Simulation summary

Compound; Space group; measured; Functional; Calculated E_gap [eV]
rhombohedral Ni2CuSn4; R-3m; -; hybrid DFT (HSE06); 0.00
monoclinic BaSnGe; P2/c; -; hybrid DFT (HSE06); 0.00
monoclinic MoAlCu4; C2; -; DFT-PBEsol; 0.00
monoclinic RbHgSbSe3; P2_1/c; optical gap 1.7 eV (roughly, at an unstated temperature, by diffuse reflectance); DFT (r2SCAN); 1.35